Computed values

Calculations on monoclinic WTaPt2 (C2/m, #12) with DFT (r2SCAN) yield a V/N of 15.7 Å^3/atom.

Calculations on a tetragonal SrCaGe(100) slab (P4/nmm, #129) (12.2 Å film) with DFT (PBEsol) yield an electron work function of 2.72 eV.

Calculations on substitutional iron on the tin site in ilmenite zinc metastannate (1 in 8) with hybrid DFT (HSE06) yield a computed largest E_g near the Fermi energy of 2.201 eV, a computed HOMO-LUMO gap of 0.000 eV, a net magnetic moment of the simulation cell (spin only) of 4 μ_B and a largest on-site spin moment of 3.717 μ_B. In experiments on undoped ZnSnO3 (R-3), the optical gap is 3.7 eV (at an unstated temperature, by optical absorption).

With r²SCAN+rVV10, we obtain for a neutral hydrogen interstitial defect in hexagonal Sc6MnAs2 (P-62m, #189) (27-atom cell, from the pure elements) a formation energy of -0.73 eV.

With HSEsol, we obtain for tetragonal rubidium hexabromotellurate (I4/m, #87) a computed minimum direct band gap of 3.002 eV.

Calculations on Au substituting for Y in YB6 (Pm-3m) (1 in 4) with SCAN yield an electronic density of states near the Fermi level (within about 0.4 eV) of 0.123 states/eV per atom.

Calculations on substitutional sodium on the strontium site in orthorhombic CsSrCO3F (Amm2, #38) (1 in 4) with WC yield a net magnetic moment of the simulation cell (spin only) of 0.999 μ_B and a largest on-site spin moment of 0.116 μ_B.

Calculations on an ultrathin sheet of orthorhombic BiSbSe3 (Pmn21, #31) (3 layers) with DFT-LDA yield an energy of cleavage of 0.38 J/m².

With PET-OMat-S (machine-learned potential), we obtain for tetragonal CaZn6Ge2 (P4/mmm, #123) a V/N of 17.7 Å^3/atom.

With PET-OMat-S (machine-learned potential), we obtain for substitutional lithium on the copper site (site 1 of 3) in orthorhombic La2AuCu4Sn3 (C222, #21) (1 in 12) a substitution energy E_sub of -0.29 eV.

Calculations on a cubic strontium polonide(001) slab (Fm-3m, #225) (10.1 Å film) with HISS+SOC yield an E_vac − E_CBM of 2.23 eV.

With DFT (r2SCAN), we obtain for an orthorhombic MgCoAs(010) slab (Pnma, #62) (7.9 Å film) a ⟨d_NN⟩ of 2.425 Å, a separation of the film's two opposite outermost atomic planes of 6.155 Å and a closest atom–atom distance of 2.219 Å.

With DFT-LDA, we obtain for substitutional gallium on the silicon site in tetragonal YRh4Si2 (P42/mnm, #136) (1 in 8) (remark: doubtful: it includes the strain energy of another functional's geometry) a substitution energy E_sub of 1.00 eV.

With DFT (PBEsol), we obtain for tetragonal RuCo2Ni2Si10 (I4/mmm, #139) a bulk modulus K of 181 GPa.

With DFT (PBEsol), we obtain for a neutral vacancy on the magnesium sublattice (10-fold site) in monoclinic Mg9LaSc2 (C2/m, #12) (36-atom cell) an electronic density of states near the Fermi level (within about 0.4 eV) of 0.951 states/eV per atom.

With DFT (r2SCAN), we obtain for Li substituting for Cu in Nb3Mo3CoCu (R3) (1 in 4) a cell length a of 7.038 Å, a unit-cell edge length c of 8.649 Å, an average distance from the dopant site to its 12 nearest neighbors of 2.799 Å and a change in average atomic volume of 0.114 %.

With LAK, we obtain for a neutral Ir-on-Sn antisite in TiMnIrSn (F-43m) (32-atom cell, from the pure elements) (remark: doubtful: it includes the strain energy of another functional's geometry) a formation energy of -0.76 eV.

With HSE12, we obtain for InGa2Al2N5 (I4mm) a computed minimum direct band gap of 3.580 eV and a direction-averaged hole mass m_h (harmonic mean) of 0.467 m₀.

With PBEsol+DMFT, we obtain for a cubic Cr2Al3(001) slab (P4132, #213) (6.5 Å film) a largest lasting magnetic moment of any d shell in the paramagnetic regime of 1.889 μ_B and a max. d-shell μ_inst of 2.707 μ_B.

Calculations on an orthorhombic Nb8Fe(001) slab (Fmmm, #69) (13.6 Å film) with hybrid DFT (HSE06) yield an electronic density of states near the Fermi level (within about 0.2 eV) of 0.857 states/eV per atom.

With WC, we obtain for N substituting for O in LaOH (R-3m) (1 in 8) a net magnetic moment of the simulation cell (spin only) of 1 μ_B and a largest on-site spin moment of 0.506 μ_B.

With vdW-DF3-opt1, we obtain for an orthorhombic Ca2CdBi2(100) slab (Cmc21, #36) (9.5 Å film) an E_vac − E_CBM of 3.84 eV.

Calculations on rhombohedral FrLuSe2 (R-3m, #166) with DFT (PBEsol) yield a direction-averaged hole mass m_h (harmonic mean) of 0.370 m₀, a polycrystalline shear modulus in the Voigt-Reuss-Hill approximation of 24.63 GPa, a Hill-averaged Young's modulus of 61.33 GPa, a single-crystal elastic constant C11 of 71.52 GPa and a single-crystal elastic constant C12 of 19.31 GPa.

With hybrid DFT (HSE06), we obtain for the (11-20) surface of MgYPt4Al2 (R-3m) (4.3 Å film) an electron work function of 4.27 eV.